ordered Ge0.5Si0.5O2 (Cmmm, No. 65), biaxially strained by +1.5% in the (001) plane, cell otherwise fixed / GW (G₀W₀@PBE) / calculated minimum direct band gap 4.534 eV
TiSnS4, sheet, on the lattice of ZrSnS4 / PBE / calculated minimum direct band gap 0.659 eV
HfPtS4 (P2/m), +2% biaxial strain in the (100) plane / WC / calculated minimum direct band gap 0.837 eV
ordered PbZnS1.5Se0.5 (P3m1, No. 156), at the lattice parameters of Cd2Zn2S3Se / HSE06 / calculated minimum direct band gap 1.721 eV
Cd3F2Br4 (I4/mmm, No. 139), P = 4.5 GPa / HSE06@PBE / calculated minimum direct band gap 3.170 eV
ScBCO, 2D form, at the lattice parameters of GaBCO / r²SCAN / calculated minimum direct band gap 0.360 eV
ordered Ga0.5Al0.5N (Pmn21, No. 31), P = 6 GPa / GW (G₀W₀@PBEsol) / calculated minimum direct band gap 4.651 eV
gallium monophosphide (GaP) (P63mc, No. 186), at the lattice parameters of GaAs / PBE / calculated minimum direct band gap 0.577 eV [measured: GaP (P63mc): band gap 2.19 eV (nanostructure, film, 10 K, photoluminescence excitation)]
niobium(IV) oxide (NbO2) (I41/a, No. 88), +0.75% (001) biaxial strain / r²SCAN / calculated minimum direct band gap 0.746 eV
silicon(IV) oxide (SiO2) (P213, No. 198) / HSE06@PBE / calculated minimum direct band gap 7.409 eV [measured: SiO2 (P42/mnm): optical gap 8.75 eV (single crystal, 290 K, optical absorption threshold)]
SrK2H2Cl2 (P4/mmm, No. 123), P = 4 GPa / PBE+D3(BJ) / calculated minimum direct band gap 2.630 eV
ordered Mg0.5Cd0.5S (R3m, No. 160), +3% (10-10) biaxial strain / HSE06@PBE / calculated minimum direct band gap 2.625 eV
zinc metavanadate (ZnV2O6) (C2, No. 5) / PBEsol / calculated minimum direct band gap 2.547 eV [measured: ZnV2O6 (C2/m): smallest direct gap 2.6 eV (powder, diffuse reflectance)]
ordered Hf0.5Zr0.5S2 (I-4m2, No. 119) / HSE06 / calculated minimum direct band gap 1.460 eV
SnSb2Te4 (R-3m, No. 166), -1.6% (0001) biaxial strain / rev-vdW-DF2 / calculated minimum direct band gap 0.150 eV
rutile-type zirconium oxide (P42/mnm, No. 136), at the lattice parameters of SnO2 / GW (G₀W₀@PBEsol) / calculated minimum direct band gap 5.302 eV [measured: unstrained ZrO2 (monoclinic, P21/c): smallest direct gap 5.3 eV (electron energy loss spectroscopy)]